KGaSe2 (C2/c) was studied in r2SCAN+rVV10, where its density equals 3.96 g/cm³, its energy above competing phases equals -95 meV/atom and its cohesive energy equals 3.47 eV/atom. the (001) BiAl2AsO6 surface (P-1) was studied in r²SCAN, where its surface energy equals 0.06 J/m². Within r²SCAN, Mn2IrB2 (Cmmm) (element: Ir) is found to have a surface energy of the lowest termination of the easiest face of 2.12 J/m², a work function of the lowest termination of the easiest face of 4.85 eV and a share of Ir in the easiest face as seen from above of 19 %. Within RPBE, the (001) surface of TaW2C (P4/nmm) (slab: large) is found to have an adsorption energy of H by RPBE of -0.23 eV. Within optB88-vdW, CaAl2Te4 (R-3m) is found to have a volume of 33.4 Å³ per atom. Ca2TeSe (P-6m2) was studied in r2SCAN+rVV10, where its energy of formation equals -2.05 eV per atom. Ca4NbO4 (I4/mmm) was studied in r²SCAN, where its energy of formation equals -2.79 eV per atom. ZnTiN2 (Pmc21) was studied in derived from HSE06, and from the study of doping limits (r2SCAN+rVV10, against HSE06's band edges), where its span between the two doping limits equals -0.05 eV. Within GGA-PBEsol, Ca12Si3O16(OH)4 (P-4) is found to have an energy of formation of -2.78 eV per atom. LaCu4P3 (P4/nmm) was studied in r²SCAN, where its net moment equals 0.00 μB per atom. BaPdCd2 (Cmcm) was studied in r²SCAN, where its volume equals 26.3 Å³ per atom. Na26InNb7O32 (P1) was studied in HSE, where its computed band gap equals 4.33 eV. Within r2SCAN+rVV10, the (211) AuInS2 surface (P42/m) is found to have a semilocal ionisation energy of 6.53 eV and a semilocal electron affinity of 3.55 eV. Ni5Nb3O12 (R3) was studied in r2SCAN+U, where its density equals 5.94 g/cm³ and its energy above competing phases equals 101 meV/atom. The (210) surface of TaNiAs (Pnma) (no spin) was studied in r²SCAN, where its surface energy equals 1.43 J/m². Sr2BiAlO6 (Fm-3m) was studied in r²SCAN, where its net moment equals 0.00 μB per atom. La3YS6 (P21/m) was studied in r2SCAN+rVV10, where its net moment equals 0.00 μB per atom. Within r²SCAN, Ta6Au5C4 (R-3m) is found to have a shear modulus of 87 GPa and a Young's modulus of 229 GPa. Within r²SCAN, ordered Hf14.5Ti0.5O16N9 (Cm) is found to have a bulk modulus of 198 GPa. Within HSE06+D3, enargite Cu3AsS4 is found to have a volume of 17.6 Å³ per atom. When it is measured, the volume is 18.37 Å³/atom (diffraction). Within GGA-PBEsol, the (21-30) CaNi3B2 surface (P6/mmm) (NM calculation) is found to have a work function of 3.53 eV. Within HSE, Rh2Hg5As4 (P4/mnc) is found to have a computed band gap of 0.00 eV. Within HSE, NbO(AsO4) (P4/n) is found to have a computed band gap of 4.74 eV. Within r²SCAN, the (001) Sr2LaV2O7 surface (I4/mmm) (slab: large) is found to have an adsorption energy of H by r2SCAN of 0.43 eV. Within r2SCAN+rVV10, GdO (P63/mmc) is found to have a bulk modulus of 146 GPa. The (001) surface of TiTaAl2 (Pmmn) was studied in r²SCAN, where its surface energy equals 1.72 J/m². LiRhSi2O6 (C2/c) was studied in r²SCAN, where its net moment equals 0.00 μB per atom. Within r²SCAN, Mg11Zn4TiS16 (Fmm2) is found to have a bulk modulus of 82 GPa. Within r²SCAN, the (110) CaReO4 surface (I41/amd) is found to have a surface energy of 0.39 J/m². Hf5In3 (P63/mcm) was studied in r²SCAN, where its net moment equals 0.00 μB per atom. Pt3Cu4Be16Ge (R3m) was studied in r²SCAN, where its bulk modulus equals 164 GPa. Within r2SCAN+rVV10, TlTaS2 (P63/mmc) is found to have a computed band gap of 0.00 eV.